First-principles data

- IrCo3Si4 (space group R3, No. 146): rVV10 volume per atom 11.8 A^3/atom
- Pb2SSe (space group R-3m, No. 166): DFT-r2SCAN volume per atom 27.8 A^3/atom
- PdAuSn8 (space group C222, No. 21), at 4 GPa: DFT-PBEsol volume per atom 23.3 A^3/atom
- Mn2SeTe (space group P-6m2, No. 187), -2.4% uniaxial strain along [0001]: SevenNet-l3i5 (machine-learned potential) volume per atom 21.3 A^3/atom
- Ga2NAs (space group P-4m2): DFT-PBEsol volume per atom 16.4 A^3/atom
- LuGa2AlO6 (space group Cm, No. 8): SevenNet-l3i5 (machine-learned potential) volume per atom 11.8 A^3/atom
- GaAl7As4Sb4 (space group Cm, No. 8), +1.5% biaxial strain in the (100) plane: PET-MAD-S 1.6 (machine-learned potential) volume per atom 26.7 A^3/atom
- CdZnS2 (space group P-4m2, No. 115): Stillinger-Weber (force field) volume per atom 22.2 A^3/atom
- rutile VO2 (space group P42/mnm): PET-OMat-S (machine-learned potential) (remark: doubtful: it relaxed to a cell whose proportions differ from the given one's by over 8%) volume per atom 10.3 A^3/atom; vs experiment: volume 9.77 Å³/atom (diffraction)
- ScBiAl2O6 (space group P4/mmm, No. 123): MACE-MPA-0 (machine-learned potential) volume per atom 10.3 A^3/atom
- TaWCu6 (space group P4/mmm, No. 123): DFT-r2SCAN volume per atom 13.3 A^3/atom
- PtPd3Si4 (space group Amm2): MACE-MPA-0 (machine-learned potential) volume per atom 14.2 A^3/atom
- Sc3BN4 (space group P3m1, No. 156): PET-OMat-S (machine-learned potential) volume per atom 12.7 A^3/atom
- Cs6ZnSnTe6 (space group Cm, No. 8): PET-OMat-S+D3(BJ) (machine-learned potential) volume per atom 47.9 A^3/atom
- CoMnP2O8 (space group P21/m): PBE+U volume per atom 11.8 A^3/atom
- TmVP4 (space group Pbam): DFT-PBE volume per atom 17.8 A^3/atom